First-principles data

Calculations on GaAl5Sb6 (P3m1) with DFT (PBEsol) yield a calculated Eg of 0.7 eV.

With r²SCAN-L, we obtain for WAlO4 (Cmmm) (+2% biaxial strain in the (001) plane, other dimensions held) a calculated Eg of 0.0 eV.

Calculations on orthorhombic Al5As2Sb3 (Imm2, No. 44) with GW (G0W0@r²SCAN) yield a calculated Eg of 1.6 eV.

With optB86b-vdW, we obtain for tetragonal Ba2SrCaCu (P4/mmm, No. 123) (in the Ba2SrCaAg lattice) a calculated Eg of 0.0 eV.

When Al2Pt (Fm-3m) is measured, the band gap is 0 eV (a metal, no gap). With WC, we obtain for tetragonal Al2Pt (I4/mcm, No. 140) a calculated Eg of 0.0 eV.

Calculations on RbLiZnTe2 (P3m1) with CAM-B3LYP yield a calculated Eg of 4.1 eV.

With evGW0@r²SCAN, we obtain for tetragonal BeHg3S4 (I-42m, No. 121) (-1% isotropic strain within the (001) plane) a calculated Eg of 1.4 eV.

Calculations on SrMg2As2 (P-3m1) with hybrid DFT (HSE06) yield a calculated Eg of 2.0 eV.

Calculations on monoclinic Ba3Sr2SnS6 (C2, No. 5) with DD-r²SCANH yield a calculated Eg of 3.2 eV.

Calculations on cubic CsRb2As (Fm-3m, No. 225) (in the CsK2As lattice) with DFT (r2SCAN) yield a calculated Eg of 1.6 eV.

Calculations on rhombohedral Cd7Se3Te4 (R3m, No. 160) with HISS yield a calculated Eg of 1.3 eV.

Calculations on rhombohedral TiMoC (R-3m, No. 166) with AM05 yield a calculated Eg of 0.0 eV.

Calculations on triclinic RbB3S5 (P1, No. 1) with hybrid DFT (HSE06) yield a calculated Eg of 3.5 eV.

In experiments on ReO3 (Pm-3m), the band gap is 0 eV (a metal, no gap). With hybrid DFT (HSE06), we obtain for tetragonal ReO3 (P4/mmm, No. 123) a calculated Eg of 0.0 eV.

With DFT (r2SCAN), we obtain for cubic Cd3ZnS4 (P-43m, No. 215) (pressure: 6 GPa) a calculated Eg of 1.9 eV.

With HSE06+D3, we obtain for trigonal InGaSeTe (P3m1, No. 156) (-0.5% isotropic strain within the (0001) plane) a calculated Eg of 1.0 eV.